Calculated properties

At the revPBE+D3 level, diopside (CaMgSi$_2$O$_6$) shows a stiffness matrix element C33 of 259 GPa, a stiffness matrix element C44 of 78.8 GPa and a stiffness matrix element C66 of 76.5 GPa.

At the r²SCAN level, half-Heusler LaPdBi shows a stiffness matrix element C33 of 133 GPa, a stiffness matrix element C44 of 29.7 GPa and a stiffness matrix element C66 of 29.7 GPa.

At the GGA-PBE level, rock-salt CaTe shows a stiffness matrix element C33 of 82.3 GPa, a stiffness matrix element C44 of 18.5 GPa and a stiffness matrix element C66 of 18.5 GPa.

According to optB86b-vdW, Al$_2$SiO$_4$(OH)$_2$ (Pnma) has a stiffness matrix element C33 of 264 GPa, a stiffness matrix element C44 of 107 GPa and a stiffness matrix element C66 of 94.9 GPa.

At the B3LYP level, rock-salt YSb shows a stiffness matrix element C33 of 135 GPa, a stiffness matrix element C44 of 31.5 GPa and a stiffness matrix element C66 of 31.5 GPa.

According to PBE0, Os (P63/mmc) has a stiffness matrix element C33 of 954 GPa, a stiffness matrix element C44 of 306 GPa and a stiffness matrix element C66 of 306 GPa. In experiments on it, the C33 is 819.9 GPa (single crystal, 300 K), the C44 is 259.2 GPa (single crystal, 300 K) and the C66 is 268 GPa (single crystal).

At the optB88-vdW level, bcc K shows a stiffness matrix element C33 of 4.5 GPa, a stiffness matrix element C44 of 2.9 GPa and a stiffness matrix element C66 of 2.9 GPa. Measurements on it find a C44 of 1.88 GPa (cubic, single crystal, 295 K).

According to vdW-DF3-opt2, BiCuOSe (P4/nmm) has a stiffness matrix element C33 of 96.3 GPa, a stiffness matrix element C44 of 29.7 GPa and a stiffness matrix element C66 of 42.7 GPa.

At the RPBE level, cubic NaClO$_3$ shows a stiffness matrix element C33 of 30.4 GPa, a stiffness matrix element C44 of 9.5 GPa and a stiffness matrix element C66 of 9.5 GPa. When it is measured, the C44 is 11.8 GPa (cubic, single crystal).

According to rVV10, BaTiSi3O9 (P-6c2) has a stiffness matrix element C33 of 206 GPa, a stiffness matrix element C44 of 54.4 GPa and a stiffness matrix element C66 of 58.0 GPa.

At the rev-vdW-DF2 level, ZnCr$_2$O$_4$ (Fd$\bar{3}$m) shows a stiffness matrix element C33 of 256 GPa, a stiffness matrix element C44 of 71.2 GPa and a stiffness matrix element C66 of 71.2 GPa.

According to RPBE, karrooite (MgTi$_2$O$_5$) (Cmcm) has a stiffness matrix element C33 of 223 GPa, a stiffness matrix element C44 of 66.9 GPa and a stiffness matrix element C66 of 50.5 GPa.

According to optB86b-vdW, cubic SrTiO3 (Pm-3m) has a stiffness matrix element C33 of 340 GPa, a stiffness matrix element C44 of 115 GPa and a stiffness matrix element C66 of 115 GPa. When it is measured, the C44 is 124 GPa (cubic perovskite, 298 K).

According to r2SCAN+rVV10, hauerite (MnS2) (Pa-3) has a stiffness matrix element C33 of 128 GPa, a stiffness matrix element C44 of 38.1 GPa and a stiffness matrix element C66 of 38.1 GPa.

According to r2SCANh, CaWO$_4$ (I4$_1$/a) has a stiffness matrix element C33 of 137 GPa, a stiffness matrix element C44 of 34.7 GPa and a stiffness matrix element C66 of 43.4 GPa. Experimentally, CaWO4 (I41/a) has a C33 of 132.4 GPa (1.5 K, ultrasound velocities), a C44 of 35.2 GPa (1.5 K, ultrasound velocities) and a C66 of 40.7 GPa (scheelite, single crystal, 298 K).

At the PBE+D3 level, B2 MgAg (Pm-3m) shows a stiffness matrix element C33 of 94.1 GPa, a stiffness matrix element C44 of 59.0 GPa and a stiffness matrix element C66 of 59.0 GPa. When it is measured, the C44 is 48 GPa (B2, single crystal, 298 K).